formula, symmetry, system, functional, computed band-gap energy [eV], measured
cubic Sc5CuS8, "F-43m, cubic", -, HSE06, 2.1, -
trigonal InLaPt2Al2, "P-3m1, trigonal", -, HSE06, 0.0, -
Cu2Ge4Sb5As, Cm, -, HSEsol+SOC, 0.0, -
Mg2Cd, C2/c, on the lattice of Mg2Rh, r2SCAN, 0.0, -
tetragonal CdSc2S4, "P-42m, tetragonal", -, HSE06, 3.3, "CdSc2S4 (spinel, Fd-3m): band gap = 2.3 eV"
monoclinic KRbMg3GeP4, "P2, monoclinic", +2.4% uniaxial strain along [001], RS-DDH, 1.9, -
AgBS2, C2/m, -, PBEsol, 0.0, -
trigonal BaSrSeSO8, "P3m1, trigonal", -, PBEsol, 4.1, -
orthorhombic ordered CaTe0.2Se0.8, "Immm, orthorhombic", at 1 GPa, PBEsol, 1.5, -
trigonal In2Al4N3As3, "P3m1, trigonal", -, HISS, 0.0, -
TaCo3, Fmmm, -, PBEsol+SOC, 0.0, -
Na2MgHgF6, R3, "+1% uniaxial strain along [1-100], other dimensions held", HSE06, 5.0, -
rhombohedral YZn2Al, "R-3m, rhombohedral", -, HSEsol, 0.0, -
orthorhombic WB2, "Cmmm, orthorhombic", -, PBEsol, 0.0, "WB2 (P63/mmc): band gap = 0 eV (metallic, no gap)"
trigonal ordered HgSe0.375Te0.625, "P3m1, trigonal", -, r2SCAN, 0.0, -
hexagonal Mg7Ga, "P-6m2, hexagonal", -, HSE06, 0.0, -
orthorhombic BaSrZr2O6, "Imm2, orthorhombic", -, HSE06, 5.0, -
anatase TiO2, I41/amd, +4.5% shear strain between [001] and [100], HSE06, 3.6, "unstrained TiO2 (anatase, I41/amd): band gap = 3.2 eV (bulk)"
tetragonal LiCa2NTe, "P4/mmm, tetragonal", -, r2SCAN, 0.7, -
trigonal PtGe, "P3m1, trigonal", on the lattice of SnGe, LAK, 0.0, "unstrained PtGe (B31, Pnma): band gap = 0 eV (a metal, no gap)"
GaBP2, R3m, -, HSE06, 1.2, -
orthorhombic GeSi5, "Imm2, orthorhombic", -, optB88-vdW, 0.6, -
WVSiGe3, Amm2, -, SCAN, 0.0, -
orthorhombic Ga4S4TeSe, "Imm2, orthorhombic", -, evGW0@r2SCAN, 3.8, -